According to r2SCAN-L, AlAuS2 (No. 72) has a calculated max. energy gap near EF of 1.686 eV and a calculated HOMO-LUMO gap of 1.686 eV.
In experiments on undoped As2Te3 (C2/m), the band gap is 1.0 eV (298 K). At the DFT-HSE06 level, Co substituting for As (6-fold site) in α-As2Te3 (No. 12) (1/12 substitution) shows a calculated max. energy gap near EF of 0.876 eV and a calculated HOMO-LUMO gap of 0.876 eV.
According to DFT-HSE06, a neutral As vacancy in Ca2AlGeAs (P-1) (30-atom cell) has a calculated max. energy gap near EF of 0.205 eV and a calculated HOMO-LUMO gap of 0.000 eV.
When Li2O (Fm-3m) is measured, the band gap is 8.0 eV. According to DFT-HSE06, Li2O (Fm-3m) has a calculated max. energy gap near EF of 6.660 eV and a calculated HOMO-LUMO gap of 6.660 eV.
According to SOGGA11, neutral interstitial H in InSeS (No. 14) (24-atom supercell) has a calculated max. energy gap near EF of 1.016 eV and a calculated HOMO-LUMO gap of 0.000 eV.
In the lab, undoped MgGeO3 (Pbca) shows an optical gap of 5.68 eV (polycrystal, 295 K, diffuse reflectance). At the DD-r2SCANH level, Pt substituting for Mg (site 1 of 2) in clinoenstatite-type MgGeO3 (1/8 substitution) shows a calculated max. energy gap near EF of 3.769 eV and a calculated HOMO-LUMO gap of 3.769 eV.
According to DFT-PBEsol, a neutral Si-on-Hf antisite (site 3 of 4) in HfSiC2 (P3m1) (48-atom cell) has a calculated max. energy gap near EF of 0.800 eV and a calculated HOMO-LUMO gap of 0.800 eV.
According to HLE17, AlIn3Sc2N6 (No. 8) has a calculated max. energy gap near EF of 1.508 eV and a calculated HOMO-LUMO gap of 1.508 eV.
At the HSEsol level, neutral antisite Ni on the Mn sublattice in NiMnCa3O6 (No. 167) (44-atom supercell) (remark: not the ground state) shows a calculated max. energy gap near EF of 3.131 eV, a calculated HOMO-LUMO gap of 3.131 eV, a total spin magnetic moment of the cell of 17 μ_B and a maximum local spin moment of 2.716 μ_B.
When NbBiO4 (P-1) is measured, the band gap is 3.36 eV (powder, diffuse reflectance). At the DD-RSH-CAM level, beta-NbBiO4 shows a calculated max. energy gap near EF of 4.624 eV and a calculated HOMO-LUMO gap of 4.624 eV.
At the r2SCAN0 level, vanadium substituting for Ti (site 1 of 3) in ordered TiPtGe0.4Si0.6 (No. 44) (1/10 substitution) (remark: doubtful) shows a calculated max. energy gap near EF of 2.008 eV and a calculated HOMO-LUMO gap of 2.008 eV.
At the rev-vdW-DF2 level, MgInCl3 (Pm-3m) shows a calculated max. energy gap near EF of 3.484 eV and a calculated HOMO-LUMO gap of 3.484 eV.
According to SOGGA, Sb substituting for Sn (next to 3 Se and 3 Te) in ordered Pb2SnSe0.5Te2.5 (No. 156) (1/6 substitution) has a calculated max. energy gap near EF of 0.388 eV and a calculated HOMO-LUMO gap of 0.000 eV.
Experiment gives undoped V2Mg3O8 (Cmce) an optical gap of 3.85 eV (fundamental absorption boundary, optical absorption). At the PBEsol0 level, H substituting for O (3-fold site) in V2Mg3O8 (No. 166) (1/32 substitution) shows a calculated max. energy gap near EF of 3.731 eV, a calculated HOMO-LUMO gap of 3.731 eV, a total spin magnetic moment of the cell of 1 μ_B and a maximum local spin moment of 0.773 μ_B.
At the DD-r2SCANH level, AlGa2P3 (No. 9) shows a calculated max. energy gap near EF of 2.545 eV and a calculated HOMO-LUMO gap of 2.545 eV.
According to DFT-HSE06, Sb substituting for Pt (next to 6 S) in a sheet of Pt3SeS5 (1/9 substitution) has a calculated max. energy gap near EF of 1.833 eV, a calculated HOMO-LUMO gap of 0.590 eV, a total spin magnetic moment of the cell of 1 μ_B and a maximum local spin moment of 0.117 μ_B.
In experiments on undoped MgSe (zinc blende, F-43m), the band gap is 4.05 eV (300 K). At the DFT-HSE06 level, Ca substituting for Mg (site 2 of 2) in MgSe (No. 59) (1/24 substitution) shows a calculated max. energy gap near EF of 3.543 eV and a calculated HOMO-LUMO gap of 3.543 eV.
According to PBE0, In substituting for Al in β-TiAl2O5 (No. 63) (1/12 substitution) has a calculated max. energy gap near EF of 5.600 eV and a calculated HOMO-LUMO gap of 5.600 eV.
According to B1WC, ordered Mg0.375Cd0.625Se (No. 6) has a calculated max. energy gap near EF of 2.176 eV and a calculated HOMO-LUMO gap of 2.176 eV.
According to DD-RSH-CAM, a neutral Tl vacancy (site 2 of 2) in SrTl2SnCl6 (R3) (30-atom cell) has a calculated max. energy gap near EF of 2.544 eV, a calculated HOMO-LUMO gap of 2.152 eV, a total spin magnetic moment of the cell of 1 μ_B and a maximum local spin moment of 0.325 μ_B.
At the PBE0-1/3 level, neutral antisite Np on the Na sublattice (site 2 of 3) in NpNa5O6 (No. 12) (36-atom supercell) (remark: doubtful) shows a calculated max. energy gap near EF of 3.103 eV.
At the mBEEF level, a neutral Bi vacancy in BiSbTe (No. 62) (24-atom supercell) shows a calculated max. energy gap near EF of 0.213 eV and a calculated HOMO-LUMO gap of 0.000 eV.
According to DFT-HSE06, a neutral Re vacancy in Re2NiO8 (No. 164) (33-atom supercell) has a calculated max. energy gap near EF of 2.733 eV, a calculated HOMO-LUMO gap of 2.733 eV, a total spin magnetic moment of the cell of 7 μ_B and a maximum local spin moment of 1.767 μ_B.
At the M06-SX level, Hg3Cd3S4Se2 (No. 156) shows a calculated max. energy gap near EF of 0.812 eV and a calculated HOMO-LUMO gap of 0.812 eV.